DFT results

Formula; Symmetry; System; Theory; Remark; Result; experiment
Zr3Nb2N5; C2/m; neutral Nb on the Zr site (site 1 of 2), calculated in a cell of 30 atoms; rev-vdW-DF2; -; mean density of states in a window of roughly ±0.4 eV centred on EF 0.321 states/eV per atom; -
Y3Co2Al9; Immm; neutral Al vacancy (10-fold site), 28-atom cell; DFT-PBEsol; -; mean density of states in a window of roughly ±0.4 eV centred on EF 0.513 states/eV per atom; -
Ir2AuZn3; C2/m; -; r²SCAN+SOC; -; mean density of states in a window of roughly ±0.4 eV centred on EF 0.225 states/eV per atom; -
La2Pt3Zn2; P2_1/m; neutral La vacancy (12-fold site), calculated in a cell of 28 atoms; BEEF-vdW; -; mean density of states in a window of roughly ±0.4 eV centred on EF 0.447 states/eV per atom; -
D019 Fe3Ga; -; -; AM05+SOC; -; "mean density of states in a window of roughly ±0.4 eV centred on EF 0.806 states/eV per atom; maximum local spin moment 2.257 μB; highest atom-resolved orbital moment mL in absolute value 0.058 μB"; Fe3Ga (Fm-3m): ordered moment = 2.5 μB (for Fe)
TiNbRu2; P4/mmm; Ta-for-Nb substitution, 1 in every 8 substituted; DFT-PBEsol; doubtful: the cells may differ in a second way, such as a distortion that only some of them made, so their differences needn't come from the stated change; mean density of states in a window of roughly ±0.4 eV centred on EF 0.765 states/eV per atom; -
Pd2CuSn; P4/mmm; neutral Cu on the Sn site, calculated in a cell of 32 atoms; rMS-RPBEl; -; mean density of states in a window of roughly ±0.4 eV centred on EF 0.395 states/eV per atom; -
Hf7ZrC4S2O2; Pm; -; vdW-DF2; -; mean density of states in a window of roughly ±0.4 eV centred on EF 0.268 states/eV per atom; -
Sc3Ru2Co; C2/m; -; DFT-PBEsol; -; mean density of states in a window of roughly ±0.4 eV centred on EF 0.856 states/eV per atom; -
Ag2In3Bi; Fmm2; -; r²SCAN+rVV10; -; mean density of states in a window of roughly ±0.4 eV centred on EF 0.388 states/eV per atom; -
Sr2BiF2; I4/mmm; neutral Bi self-interstitial, calculated in a cell of 25 atoms; OFR2; -; mean density of states in a window of roughly ±0.4 eV centred on EF 0.161 states/eV per atom; -
HfAgZn; P-62m; neutral Ag vacancy (next to 2 Ag, 6 Hf and 3 Zn), calculated in a cell of 27 atoms; hybrid DFT (HSE06); -; mean density of states in a window of roughly ±0.4 eV centred on EF 0.553 states/eV per atom; -
Sc4Hf4CoIr3Cu4; P-43m; -; DFT (r2SCAN); -; mean density of states in a window of roughly ±0.4 eV centred on EF 0.628 states/eV per atom; -
LaPdIn4; Cmcm; -; DFT (r2SCAN); -; mean density of states in a window of roughly ±0.4 eV centred on EF 0.348 states/eV per atom; -
La2Cu3Ga4Ge; P-4m2; -; DFT (LDA); -; mean density of states in a window of roughly ±0.4 eV centred on EF 0.402 states/eV per atom; -
Zr2Mo3Si4; P2_1/c; neutral Mo vacancy (14-fold site), calculated in a cell of 36 atoms; DFT-PBEsol; -; mean density of states in a window of roughly ±0.4 eV centred on EF 0.530 states/eV per atom; -
Mn2Ni9Sb; P4/mmm; neutral Ni vacancy (site 3 of 4), 48-atom cell; GAM; -; "mean density of states in a window of roughly ±0.4 eV centred on EF 0.859 states/eV per atom; spin polarization near the Fermi level -30.62 %; net μ_spin per cell 42.52 μB; maximum local spin moment 3.632 μB"; -
La2Ir2Cu; C2/m; Hf-for-La substitution, 1 in every 12 substituted; DFT (r2SCAN); -; mean density of states in a window of roughly ±0.4 eV centred on EF 0.581 states/eV per atom; -
MgHfZrZn; P4mm; -; DFT-PBEsol; -; mean density of states in a window of roughly ±0.4 eV centred on EF 0.718 states/eV per atom; -
CaNb6Sn6; P6/mmm; Ga-for-Sn substitution (site 1 of 3), 1 in every 12 substituted; TM; -; mean density of states in a window of roughly ±0.4 eV centred on EF 0.579 states/eV per atom; -
HfZr2TaSe8; P2/m; neutral Zr vacancy (site 2 of 2), 24-atom cell; rVV10; doubtful: the cell, or its vacuum, may be too small for this result; mean density of states in a window of roughly ±0.4 eV centred on EF 0.377 states/eV per atom; -
Y2Rh5P2; P4/mmm; -; DFT (r2SCAN); -; mean density of states in a window of roughly ±0.4 eV centred on EF 0.449 states/eV per atom; -
In3Te; Pnma; -; DFT-PBEsol; -; mean density of states in a window of roughly ±0.4 eV centred on EF 0.374 states/eV per atom; -
WSnS4; -; sheet; BLYP; doubtful; mean density of states in a window of roughly ±0.4 eV centred on EF 0.423 states/eV per atom; -
Mg2In9Bi; P4/mmm; -; mBEEF; -; mean density of states in a window of roughly ±0.4 eV centred on EF 0.423 states/eV per atom; -
Zr6PdSn2; P31m; -; HISS; -; mean density of states in a window of roughly ±0.4 eV centred on EF 0.627 states/eV per atom; -
La6YS8; I4/mmm; -; DFT (r2SCAN); -; mean density of states in a window of roughly ±0.4 eV centred on EF 0.449 states/eV per atom; -
TaMoS2Te2; Pm; neutral H in an interstitial position, calculated in a cell of 24 atoms; DFT (LDA); doubtful: the average over energy may be far from the value at the Fermi level itself, and can even change the other way; mean density of states in a window of roughly ±0.4 eV centred on EF 0.496 states/eV per atom; -
Si6C; R3m; Ge-for-C substitution (site 1 of 2), 1 in every 8 substituted; OFR2; -; mean density of states in a window of roughly ±0.4 eV centred on EF 0.076 states/eV per atom; -
Zr5Sn3; P6_3/mcm; Sb-for-Sn substitution, 1 in every 12 substituted; DFT (r2SCAN); -; mean density of states in a window of roughly ±0.4 eV centred on EF 0.603 states/eV per atom; -
Co6PtNi2Al3; C2/m; neutral Ni vacancy, calculated in a cell of 24 atoms; DFT (r2SCAN); -; "mean density of states in a window of roughly ±0.4 eV centred on EF 0.658 states/eV per atom; spin polarization near the Fermi level -52.02 %; net μ_spin per cell 22.04 μB; maximum local spin moment 1.919 μB"; -
UWB4; Cmmm; -; HSE03; -; "mean density of states in a window of roughly ±0.4 eV centred on EF 0.289 states/eV per atom; spin polarization near the Fermi level -5.30 %"; -